First-principles data

CaCl2 (Fm-3m) (+2% biaxial strain in the (001) plane) was studied in PBE+D4, where its energy relative to the unstrained cell equals 6.238 meV/atom and its mean in-plane stress, positive in tension equals 1.926 GPa.

Within rigid-ion Morse (force field), nickel monoxide (#194) is found to have a volume of 11.0 Å³ per atom. In the lab, NiO (Fm-3m) shows a volume of 9.12 Å³/atom (diffraction).

Within DFT-PBEsol, a nanosheet of tungsten telluride (biaxially strained in plane by +2%) is found to have an energy relative to the unstrained cell of 9.088 meV/atom and a mean in-plane stress, positive in tension of 2.093 N/m.

Cs3KRb2Cl3Br3 (#35) was studied in DFT-r2SCAN, where its electron effective mass equals 0.35 electron masses.